Within r2SCAN+rVV10, intermetallic PtNi3 [No. 166] is found to have an electronic density of states near the Fermi level (within about 0.4 eV) of 1.122 states/eV per atom, a spin polarisation in the vicinity of the Fermi level of -71.77 % and a largest single-site spin moment (m_max) of 0.899 Bohr magnetons.
Within PBEsol, La2O [P63mc] is found to have a polycrystalline shear modulus in the Voigt-Reuss-Hill approximation of 15.26 GPa, a Hill-averaged Young's modulus of 41.60 GPa, an elastic modulus C11 of 89.55 GPa, an elastic modulus C12 of 41.72 GPa, an elastic modulus C13 of 30.42 GPa and an elastic modulus C33 of 74.67 GPa.
Within PET-OMAD-S (machine-learned potential), BAl6Sb6As [No. 160] is found to have a polycrystalline shear modulus in the Voigt-Reuss-Hill approximation of 29.18 GPa, a Hill-averaged Young's modulus of 74.33 GPa, an elastic modulus C11 of 94.40 GPa, an elastic modulus C12 of 32.50 GPa, an elastic modulus C13 of 31.82 GPa and an elastic modulus C33 of 113.6 GPa.
the yttrium scandium aluminum sulfide Y2ScAlS6 [No. 146] was studied in r2SCAN (remark: without LO-TO splitting), where its top zone-centre optical mode equals 349 cm⁻¹.
Ag2CdSiSeTe3 [No. 8] ((100)-plane biaxial strain: -3.6%, cell clamped out of plane) was studied in HISS, where its softest optical mode frequency at q = 0 (negative if unstable) equals 25.10 cm⁻¹.
Within r2SCAN+D3(BJ), the strontium cadmium hydride Sr2CdH6 [No. 225] is found to have a mean atomic volume of 13 Å³/atom.
RbLaO2 [R3m] was studied in PBEsol, where its mean atomic volume equals 19 Å³/atom. As measured, RbLaO2 (R-3m) has a volume of 19.82 Å³/atom (diffraction).
intermetallic CaZnGa2 [No. 166] was studied in LDA, where its ΔHf equals -0.4 eV/atom.
lead dichloride [No. 11] (under biaxial strain of +1% in the (100) plane) was studied in SevenNet-l3i5 (machine-learned potential), where its E_strain equals 0.566 meV atom⁻¹ and its mean in-plane stress σ∥ (positive = tensile) equals 0.290 GPa.
Within r2SCAN, intermetallic Cu2Ag [No. 129] is found to have a mean atomic volume of 14 Å³/atom.
Al2S2Te [No. 109] was studied in MS1, where its ΔHf equals -1.0 eV/atom.
Within r2SCAN+D3(BJ)-ATM, CdHgC4N4Se3S [P1] (remark: doubtful: it includes the strain energy of another functional's geometry) is found to have a ΔHf of 0.2 eV/atom.